When tetragonal SrSnO<sub>3</sub> (I4/mcm) (uniaxial [110] strain of -2.4%) is calculated with rigid-ion Morse (force field), the V/N is 13.2 Å³ per atom. Measurements on unstrained SrSnO3 (Pnma) find a volume of 13.13 Å³/atom (diffraction).